Computed values

DFT (r2SCAN) gives C15 Ni2Yb a maximum on-site magnetic moment of 0.27 Bohr magnetons, a net magnetization of 0.17 T, a spin polarization ratio at the Fermi energy (absolute value) of 70 % and an energy advantage of parallel spin alignment over the best alternative arrangement of 4 meV per magnetic atom.
G0W0 from r2SCAN predicts that alumotantite (TaAlO4) has an offset of the lowest direct bandgap above the fundamental bandgap in one-shot GW before excitonic corrections of 0.14 eV.
As measured, BaSi2 (Pnma) has a band gap of 1.3 eV (orthorhombic BaSi2 type, 300 K, indirect). G0W0 with spin-orbit coupling predicts that orthorhombic BaSi2 (space group Pnma) has a calculated Eg of 1.45 eV.
r2SCAN+rVV10 predicts that RuBiSr2O6 (space group #12) has a shear modulus of 38 GPa and a tensile modulus of 105 GPa.
DFT (r2SCAN) predicts that the (211) SnTi8Ca7O24 surface (space group #119) has a surface formation energy of 1.10 J m-2.
r2SCAN+rVV10 predicts that the (010) Zn2AgF5 surface (space group #63) has a surface formation energy of 0.63 J m-2.
DFT (r2SCAN) gives Ru3NpY2 (space group #194) a mass per unit volume of 10.28 g/cm^3, an energy above the convex hull of competing phases of -54 meV/atom, a cohesion energy of 5.71 eV per atom and a density of states at the Fermi level of 0.47 per eV per atom.
DFT (r2SCAN) gives the (10-14) Ca5SrO6 surface (space group #164) a surface formation energy of 0.73 J m-2.
DFT (r2SCAN) gives Be2Si2AsP3 (space group C2) a cell volume per atom of 17.2 A^3/atom.
DFT (r2SCAN) gives Ir4Pr3Si4 (space group #71) a cell volume per atom of 19.2 A^3/atom.
DFT (r2SCAN) predicts that the (130) Pt3Pr2 surface (space group #64) has a work function Φ of 3.09 eV.
DFT (r2SCAN) predicts that V12Sr16O39 (space group #1) has a B0 of 150 GPa.
r2SCAN+rVV10 gives the (10-1) Sc3AsTe2 surface (space group #12) a surface formation energy of 0.66 J m-2.
a fit to the RPA's screening (on r2SCAN's bands) predicts that MgZn3Se4 (space group I-42m) has a screening wavenumber of 1.20 Å⁻¹.
Experiment gives In2Li2SiSe6 (Cc) a band gap of 2.54 eV (powder). r2SCAN+rVV10 gives In2Li2SiSe6 (space group #9) a calculated smallest direct gap of 1.92 eV.
DFT (r2SCAN) predicts that the (021) Ga5Au3Ca2 surface (space group #72) has a work function Φ of 4.06 eV.
G0W0 from r2SCAN (with r2SCAN's spin-orbit coupling added) predicts that CaAl2Si2-type BaMg2As2 (space group P-3m1) has a calculated lowest direct energy gap at the G0W0 level including spin–orbit interaction of 2.49 eV and a lowest direct bandgap relative to the fundamental bandgap (one-shot GW with spin-orbit interaction) of 0.51 eV.
DFT (r2SCAN) gives CaSc2Cu4Si4 (space group Immm) a formation enthalpy of -0.57 eV per atom.
DFT (r2SCAN) predicts that PdThSi (space group #186) has a shear modulus of 49 GPa and a tensile modulus of 131 GPa.
phonons alone in r2SCAN, at 300 K predicts that YCoAl2 (space group Cmcm) has an electronic mean free path ℓ at room temperature calculated with r²SCAN of 4.0 nm.
DFT (r2SCAN) gives Ba9Nb10O30 (space group P-1) a formation enthalpy of -3.12 eV per atom.
DFT (r2SCAN) predicts that a neutral O monovacancy in foordite Nb2SnO6 has a ΔM_tot per vacancy of 0.00 Bohr magnetons.
DFT (r2SCAN) gives CaO2 (space group #15) a shear modulus of 56 GPa and a tensile modulus of 141 GPa.
hybrid DFT (HSE06) gives YMoN2 (space group Pnma) a calculated Eg of 0.00 eV.